- cubic BaO3Ru (Pn-3, No. 201): DFT-r2SCAN net magnetization 0.0 Bohr magnetons per atom; vs expt.: BaO3Ru (3C cubic perovskite, Pm-3m): saturation moment per atom = 0.16 μB
- rhombohedral NaS2Y (R-3m, No. 166), (10-14) slab: r2SCAN+rVV10 surface energy σ 0.6 J/m2
- hexagonal Li2MoN2 (P63/mmc, No. 194), (0001) slab: DFT-r2SCAN surface energy σ 0.2 J/m2
- K2PdTe2 (Immm): a fit to the RPA's screening (on r2SCAN's bands) screening parameter 1.14 Å⁻¹
- tetragonal AgBiCr4O14 (I4, No. 79): G₀W₀@r2SCAN (with r2SCAN's spin-orbit coupling added) calculated direct bandgap Eg,dir (G0W0 with SOC) 3.21 eV, calculated energy difference between the lowest direct and fundamental quasiparticle gaps (G₀W₀ including spin–orbit coupling) 0.00 eV
- trigonal IKO6Si (P312, No. 149), (0001) slab: r2SCAN+rVV10 surface energy σ 0.5 J/m2
- half-Heusler AsIrTi (F-43m, No. 216): DFT-HSE06 calculated band gap 1.7 eV
- Mg22Ti6O27 (P-1): DFT-r2SCAN atomic volume 10 Å³ per atom
- orthorhombic AuNa5O3 (Ibam, No. 72): DFT-r2SCAN net magnetization 0.0 Bohr magnetons per atom
- orthorhombic Cd2O3Zn (Imm2, No. 44), (100) slab: DFT-r2SCAN E_vac − E_VBM 5.8 eV
- tetragonal Ac2AlO6V (I4/mmm, No. 139): DFT-HSE06 atomic volume 12 Å³ per atom
- triclinic Cu31S16 (P1, No. 1): DFT-r2SCAN G 27 GPa, E 74 GPa